DFT results

| crystal | symmetry | system | theory | remark | ionization energy [eV] | expt. |
|---|---|---|---|---|---|---|
| As3BGa2 | P3m1, no. 156 | (11-20) surface plane, thickness t = 3.9 Å | GGA-PBE | - | 5.43 | - |
| ordered Mg0.5CdZn0.5SO | Amm2, no. 38 | (110) surface plane, thickness t = 8.7 Å | GGA-PBE | - | 5.62 | - |
| SSeW | P-3m1, no. 164 | nanosheet, 1-layer slab | HSE06@PBE | doubtful | 6.01 | - |
| SnPb3Se2Te2 | C2/m | (100) surface, 14.4 Å film | GGA-PBEsol | - | 3.98 | - |
| AlAs3Ga2 | Imm2, no. 44 | (100) surface plane, thickness t = 6.0 Å | GGA-PBEsol | - | 5.15 | - |
| zinc-blende Si0.5Ge0.5 | F-43m, no. 216 | (110) surface plane, H-terminated 9.9 Å slab | HSE06@PBE | - | 4.91 | - |
| orthorhombic HfO3Sr | Pnma, no. 62 | (100) surface plane, thickness t = 11.6 Å | GGA-PBEsol | - | 5.89 | - |
| IInTe | P21/c, no. 14 | nanosheet, 1-layer slab | revPBE+D3(BJ) | - | 5.76 | - |
| argutite (GeO2) | - | (100) surface plane, thickness t = 11.1 Å | GGA-PBEsol | - | 8.34 | - |
| BiBr6Sb | - | nanosheet | DFT-LDA | - | 6.83 | - |
| Ag3AsCa3P2 | P-62m, no. 189 | (10-10) surface plane, thickness t = 18.1 Å | PBEsol+D3(BJ) | - | 2.40 | - |
| ilmenite NaO3Sb | - | (10-11) surface plane, thickness t = 13.5 Å | GGA-PBE | - | 6.31 | - |
| InGaN2 | Pmc21 | (010) surface, 17.5 Å film | GGA-PBE | - | 4.92 | - |
| orthorhombic GeS | Pnma | sheet, 3 layers | rVV10 | - | 5.12 | GeS (orthorhombic layered, Pnma): ionisation energy 5.74 eV (XPS) |
| rock-salt BaO | Fm-3m | (110) surface, 9.8 Å film | GGA-PBE | - | 2.62 | BaO (Fm-3m): ionisation energy 5 eV (photoemission threshold) |
| InN3ScY | I4mm, no. 107 | (110) surface plane, thickness t = 4.7 Å | r²SCAN | - | 3.65 | - |
| ferroelectric LiNbO3 | R3c, no. 161 | (11-20) surface plane, thickness t = 10.4 Å | HSE06@PBE | - | 7.86 | - |
| As2CdO6 | P-31m, no. 162 | (11-20) surface plane, thickness t = 4.9 Å | GGA-PBEsol | - | 7.73 | - |
| CsYHgSe3 | Cmcm | (110) surface, 4.1 Å film | r²SCAN | - | 5.06 | - |
| monoclinic HNaO | - | (110) surface plane, thickness t = 9.4 Å | MS2 | - | 4.44 | - |
| ordered In0.5Ga0.5Se | Cm, no. 8 | nanosheet, 2 layers thick | DFT-LDA | doubtful | 5.36 | - |
| CdZnS2 | P3m1 | (11-20) surface, 6.0 Å film | DFT-LDA | - | 6.35 | - |
| HgGeBr3Cl3 | - | sheet | PBE+D3 | doubtful | 6.94 | - |
| NaI | Fm-3m | (110) surface, 9.0 Å film | PBE+D3(BJ) | - | 5.69 | NaI (Fm-3m): ionisation energy 7.3 eV (photoemission threshold) |